DFT results

compound  symmetry  system  functional  remark  result  measured
CsCl-type LiAg  Pm-3m  +2% uniaxial strain along [110], other dimensions held  PET-OMat-S (machine-learned potential)  without LO-TO splitting  highest phonon wavenumber at q = 0 (without LO–TO splitting) 309 cm⁻¹  -
rhombohedral BaTiO₃  R3m  -  SevenNet-l3i5 (machine-learned potential)  -  volume 13.6 Å^3/atom  volume = 12.83 Å³/atom (diffraction)
orthorhombic Ta₂Nb₂VN₅  Imm2  -  PBE  -  calculated bandgap energy 0.00 eV  -
rhombohedral NaNbO₃  R3c  -  r2SCAN  -  B_0 119 GPa  NaNbO3 (Pbcm): bulk modulus = 157.5 GPa (298 K)
hexagonal VN  P6₃mc  keeping the AlN lattice  PBEsol  without LO-TO splitting  highest phonon wavenumber at q = 0 (without LO–TO splitting) 650 cm⁻¹  -
orthorhombic In₂Se₂HI  Pmm2  keeping the Y₂Se₂HI lattice  PBE+D3(BJ)  -  mean density of states in a window of roughly ±0.2 eV centred on E_F 0.536 states/eV per atom  -
trigonal Ga₂AlAs₂Sb  P3m1  -  PET-OMat-S (machine-learned potential)  -  minimum optical phonon frequency ω_min at the Γ point (imaginary modes negative) 46.55 cm⁻¹  -
tetragonal InH₂F  P4/mmm  -1% (001) biaxial strain  PBEsol  -  perpendicular strain ε_⊥ along the (001) normal 0.085 %  -
trigonal PtTe₂  P-3m1  -  LDA  -  volume 23.5 Å^3/atom  volume = 24.43 Å³/atom (diffraction)
rhombohedral Cs₂O  R-3m  -1.5% uniaxial deformation along [1-100]  PBE  -  minimum optical phonon frequency ω_min at the Γ point (imaginary modes negative) 46.44 cm⁻¹  -
Hf3NbO8  Pm-3m  at 4.5 GPa  PBEsol  -  a-axis lattice constant 4.996 Å; theoretical density 10.07 g/cm3; mean NN distance 2.154 Å; minimum distance from O to its nearest neighbors 2.150 Å; first-shell O bond distance (max.) 2.168 Å; change in cell volume -1.574 %  -
triclinic HFeO₂  P-1  -  PBEsol  -  a-axis lattice constant 3.084 Å; unit cell dimension b 3.756 Å; unit cell dimension c 6.174 Å; theoretical density 4.262 g/cm3; mean NN distance 1.568 Å; minimum distance from H to its nearest neighbors 1.209 Å  HFeO2 (α, goethite, Pnma): density = 4.26 g/cm³